PbZn$_{3}$SSe$_{3}$ [P3m1], in the unit cell of PbCd$_{3}$SSe$_{3}$ by HSE06 -> electron effective mass m* 0.26 mₑ
CaInAlSe$_{4}$ [I$\bar{4}$], under biaxial strain of +2% in the (100) plane, other dimensions fixed by LDA -> computed E$_{g}$ (direct) 2.115 eV
Al2PoTe2 [Imm2] by PBEsol (remark: doubtful) -> electron effective mass m* 0.37 mₑ
wolframite nickel(II) tungstate, (010) in-plane biaxial strain of +2% by LAK -> largest atomic spin magnetic moment 1.703 μ_B [measured: unstrained NiWO4 (P2/c): ordered moment = 2.25 μB (single crystal, for Ni, single-crystal neutron diffraction)]
ordered In$_{0.2}$Ga$_{0.8}$P [Cm], in the unit cell of InGa$_{4}$As$_{5}$ by PBEsol -> electron effective mass m* 0.04 mₑ
Ti$_{5}$C$_{4}$O [R$\bar{3}$m] by PBEsol -> E$_{f}$ -1.31 eV atom⁻¹
Ti$_{2}$SiAsTe$_{2}$ [P$\bar{4}$m2] by rVV10 -> elastic constant C$_{33}$ 48.24 GPa, elastic constant C$_{44}$ 16.07 GPa, ν$_{VRH}$ 0.244
C$_{4}$H$_{6}$AuF$_{6}$N$_{2}$P [Pa$\bar{3}$], -1% [110] uniaxial strain by r2SCAN+D3(BJ) (remark: doubtful) -> electron effective mass m* 1.89 mₑ
ZrCo$_{4}$Al$_{5}$ [P4/mmm] by PBEsol -> atomic volume 12.7 Å³ per atom
FeSi-type chromium monogermanide, +0.75% [111] uniaxial strain by PBEsol -> near-Fermi-level density of states (DOS, window half-width ≈ 0.2 eV) 0.973 states/eV per atom, spin polarization P close to the Fermi level 29.23 %, largest atomic spin magnetic moment 0.790 μ_B, elastic strain energy 0.576 meV atom⁻¹, longitudinal stress in uniaxial tension (+) or compression (−) 1.892 GPa
Na4TeO5 [I4], -0.5% biaxial strain in the (110) plane by PET-OMAD-S (machine-learned potential) -> atomic volume 13.0 Å³ per atom [measured: unstrained Na4TeO5 (P-1): volume = 11.88 Å³/atom (diffraction)]
Ba$_{2}$Ag$_{4}$InSi$_{3}$ [P$\bar{4}$m2] by mBEEF -> E$_{f}$ -0.19 eV atom⁻¹
Na4HgP2 [R-3m], -0.75% uniaxial strain along [0001] by r2SCAN -> electron effective mass m* 0.90 mₑ
Sc2Cu2Al2InSn [Cmmm], +0.75% biaxial strain in the (100) plane by r2SCAN -> longest Sc bond length in the first coordination shell 2.961 angstrom, perpendicular strain ε$_{⊥}$ along the (100) normal -0.572 %
Na$_{6}$CdSn$_{2}$ [C2/m], (100) in-plane biaxial strain of -2% by PBEsol -> atomic volume 27.7 Å³ per atom
arsenic(II) sulfide [Fm$\bar{3}$m] by LDA (remark: doubtful) -> near-Fermi-level density of states (DOS, window half-width ≈ 0.2 eV) 0.640 states/eV per atom